First-principles data

According to HSE06+D3, Bi2Te2Se (R-3m) has a calculated min. direct gap of 0.39 eV, a calculated SOC-corrected band gap of 0.35 eV, a ρ of 8.18 g/cm^3 and an E_hull (compound itself excluded from the hull) of -12 meV/atom. In the lab, Bi2Te2Se (R-3m) shows a band gap of 0.26 eV (tetradymite, rhombohedral, powder, 300 K, diffuse reflectance FT-IR), a band gap of 0.3 eV (n-type) and a density of 7.5 g/cm³ (kawazulite).

According to r2SCAN+U, NbO20P4V3 (Pm, no. 6) has a magnetic moment of 0.00 Bohr magnetons per atom.

At the r2SCAN+rVV10 level, the (111) surface of SbTe5 (P2/m) shows an electron work function of 4.64 eV.

According to r2SCAN+rVV10, S8WZr3 (P312, no. 149) has a formation energy of -1.57 eV/atom.

At the r2SCAN, intrinsic part, bands filled at 300 K level, BaPt3 (R-3m, no. 166) shows a spin-Hall conductivity (SHC) at the r²SCAN level of 120 ħ/e S/cm and an unconventional spin Hall conductivity (r²SCAN, spin polarisation along the spin flow) of 141 ħ/e S/cm.

At the Boltzmann equation in the hybrid HSE06 level, CrNdOSSe (C2/m, no. 12) (temperature: 300) shows a phonon ⟨Γ/ω⟩ at 300 K (HSE06, BTE) of 0.91 % and an off-diagonal share of the lattice thermal conductivity at 300 K in an HSE06 BTE calculation of 1.75 %.

At the r2SCAN with independent particles and HSE06's gap, where absorption reaches 1 per μm level, InLaO8W2 (I-4, no. 82) (remark: by direct transitions alone, 0.20 eV above the indirect gap) shows a photon energy at α = 1 × 10⁴ cm⁻¹ of 2.57 eV.

According to HSE06 hybrid DFT, HfSn2O4 (P42/mbc) has a calculated E_g of 2.67 eV.

At the r2SCAN meta-GGA level, Al5MgNiRh (P31m, no. 157) (spin-orbit: if heavy) shows a lowest principal value of ρ_e-ph at 300 K from r2SCAN with any correction for spin-orbit interaction of 25.39 uOhm cm, a ρ_max/ρ_min over directions (r2SCAN, SOC-corrected where applicable) of 1.63, a phonon-limited resistivity at 77 K from the Ziman formula (r2SCAN, including any spin-orbit correction) of 3.94 uOhm cm, a relative increase in electron-phonon resistivity with temperature at 300 K in r²SCAN (spin-orbit correction included, if any) of 0.380 % per K, an electron transport relaxation time τ_tr at 300 K (Drude model, r2SCAN, incl. any SOC correction) of 16.3 fs and a Drude plasma frequency calculated with r2SCAN of 3.21 eV.

According to r2SCAN+U, BaMoO4 (P21/c, no. 14) has an a-axis lattice thermal conductivity κ_lat at 300 K (r2SCAN+U, phonon BTE) of 0.79 W m-1 K-1, a lattice thermal conductivity along the b axis at 300 K (BTE, r2SCAN+U) of 1.32 W m-1 K-1, a lattice thermal conductivity along the c axis at 300 K (BTE, r2SCAN+U) of 0.91 W m-1 K-1, a maximum directional κ_L at 300 K from the r2SCAN+U phonon Boltzmann transport equation of 1.32 W m-1 K-1, a Λ_50 (r2SCAN+U phonon BTE, 300 K) of 9.2 nm and a κ_l,avg (300 K, isotopically pure, BTE, r²SCAN+U) of 1.01 W m-1 K-1.

At the r2SCAN meta-GGA level, Cu4Sn3 (R-3m, no. 166) shows a ρ of 7.77 g/cm^3, a cohesive energy E_c of 3.45 eV/atom and a density of states at the Fermi level of 0.336 per eV per atom.

At the Boltzmann equation in PET-MAD, on a structure that the potential relaxed and DFT didn't level, BCLi (P63/mmc, no. 194) (temperature: 300) shows a ratio of coherences' conductivity κ_C to total lattice thermal conductivity at 300 K (Boltzmann equation, machine-learned force field) of 0.35 %, a fraction of the scattering of heat-carrying phonons arising from four-phonon (4ph) processes at 300 K in a Boltzmann transport calculation with a machine learning interatomic potential (MLIP) of 10.9 %, a phonon mean free path at 50% cumulative lattice thermal conductivity at 300 K (BTE, machine-learning potential) of 31.5 nm, an a-axis lattice thermal conductivity at 300 K (BTE, machine-learned potential) of 107.11 W m-1 K-1, a MLIP-BTE κ_l ∥ b at 300 K of 107.11 W m-1 K-1 and a κ_ph ∥ c (300 K, BTE, ML potential) of 18.77 W m-1 K-1.

According to r2SCAN meta-GGA, GeO5Sr3 (P4/ncc, no. 130) (temperature: 300) has a c-axis lattice thermal conductivity at 300 K from the Boltzmann transport equation with r2SCAN of 2.16 W m-1 K-1.

At the r2SCAN+rVV10 level, the (110) surface of AgHgCdInS4 (I-4) shows a surface formation energy of 0.53 J/m^2.

According to r2SCAN+U, β-O5V2 has an average volume per atom of 11.6 Å³/atom. Measurements on O5V2 (Pmmn) find a volume of 12.80 Å³/atom (292 K, diffraction).

At the DFT (PBEsol) level, rock-salt ZrC (Fm-3m) shows a ρ of 6.74 g/cm^3, an E_hull (compound itself excluded from the hull) of -57 meV/atom and a density of states at the Fermi level of 0.15 per eV per atom. In experiments on it, the density is 6.7 g/cm³ (fcc).

At the r2SCAN meta-GGA level, AgLaSe2 (11-1) (P21/c, no. 14) shows a surface formation energy of 0.49 J/m^2.

According to r2SCAN meta-GGA, B4HMn4 (Pmm2, no. 25) has a bulk elastic modulus of 219 GPa.

At the r2SCAN meta-GGA level, the (112) surface of La2MoO6 (I41/acd) shows a surface formation energy of 0.70 J/m^2.

At the HSE06 hybrid DFT level, AsO4P (R3, no. 146) shows a calculated min. direct gap of 5.90 eV.

At the DFT (PBEsol) level, N7Ta3Ti3 (R3, no. 146) shows a bulk elastic modulus of 284 GPa.

At the r2SCAN with independent particles and HSE06's gap, at long wavelengths level, Be4C5N10Zn (I-4, no. 82) (gap: HSE06, wavelength: 355, thickness: 500) shows an independent-particle refractive index in the long-wavelength limit of 1.92 and a static birefringence Δn (IPA) of 0.735.

At the r2SCAN meta-GGA level, CO3Tb4 (P2/c, no. 13) shows an average volume per atom of 14.7 Å³/atom.

At the r2SCAN meta-GGA level, As2W (C2/m, no. 12) shows a magnetic moment of 0.00 Bohr magnetons per atom.

At the DD-r2SCANH with spin-orbit coupling level, Cs2YReN4 (Pmn21) shows a DD-r²SCANH E_g(min. direct) − E_g(fundamental) of 0.02 eV.

At the r2SCAN, static, by perturbation theory level, LiSrVO4 (I-4) shows a static powder d_eff of 3.52 pm/V and a maximum static SHG coefficient for parallel polarizations of 4.80 pm/V.

According to r2SCAN+rVV10, V3SbO10 (P4/n) has a minimum optical vibrational frequency of -189 cm-1 and a maximum phonon frequency ω_max at Γ (with NAC) of 982 cm-1.

At the r2SCAN+rVV10 level, BeS3Si (C222, no. 21) shows an average volume per atom of 17.7 Å³/atom.

According to HSE06 hybrid DFT, As2Zn (I4122, no. 98) has a formation energy of -0.15 eV/atom. Experimentally, As2Zn (P21/c) has a formation enthalpy of -10 kcal/mol (298 K).

At the r2SCAN with the gap of HSE06, with independent particles level, Al4Be20Co4RuSi (R3m, no. 160) shows an extinction coefficient k of the film at 365 nm of 2.44 and an index of refraction of the film at 365 nm of 4.04.

According to r2SCAN meta-GGA, Al4C4CaMg (P2/m, no. 10) has a magnetic moment of 0.00 Bohr magnetons per atom.

According to r2SCAN, at 300 K with vibrations, Cu4Zn (I4/m, no. 87) has a V(300 K) from r2SCAN with phonon contributions of 12.00 Å³/atom.